First-principles data

WHfO4 [P21/c], -1% [010] uniaxial strain; MACE-MPA-0 (machine-learned potential); volume 12.6 Å³/atom
InAlSe3 [R3c]; PBE; volume 23.6 Å³/atom
AlGaO3 [R3c], +3.6% biaxial strain in the (0001) plane; r2SCAN; lowest optical phonon at the zone centre (negative if imaginary) 180.1 cm⁻¹; mean electronic relative permittivity 3.660; long-wavelength refractive index (mean over directions) 1.913; birefringence (extraordinary less ordinary index) -0.062
ordered BaZr0.5Ti0.5O3 [Fm-3m]; LDA+U+SOC; theoretical band gap 2.69 eV; vs observed: BaZr0.5Ti0.5O3 (alloy, Pm-3m): band gap 3.3 eV (diffuse reflectance)
AlGaInP3 [Imm2]; LDA; theoretical band gap 1.40 eV
HgYCsSe3 [Cmcm], (001) biaxial strain, ε = -1%; r2SCAN; volume 31.4 Å³/atom; vs observed: unstrained HgYCsSe3 (Cmcm): volume 30.65 Å³/atom (153 K, diffraction)
NiAs-type MnSe [P63/mmc], +1% biaxial strain in the (0001) plane; LDA; largest spin moment on one atom 3.927 μB; energy relative to the unstrained cell 1.300 meV/atom; mean in-plane stress, positive in tension 1.199 GPa
molybdenum monophosphide (MoP) [P-6m2]; WC; volume 14.3 Å³/atom; vs observed: volume 14.35 Å³/atom (diffraction)
Cu5AgSn2 [Pmm2], on the lattice of Cu5NiSn2; PBE; mean distance to the nearest neighbour 2.616 Å; mean distance from the Ag site to its 12 nearest neighbours 2.763 Å
Ni3Ag3Al2 [R3m], at 20 GPa; r2SCAN; density of states within about 0.2 eV of the Fermi level 0.448 states/eV per atom
Zr2Ag [I4/mmm]; SevenNet-0 (machine-learned potential); volume 21.6 Å³/atom; vs observed: volume 21.08 Å³/atom (diffraction)
BiSb3Te6, sheet; PBE0@PBE; theoretical band gap 1.69 eV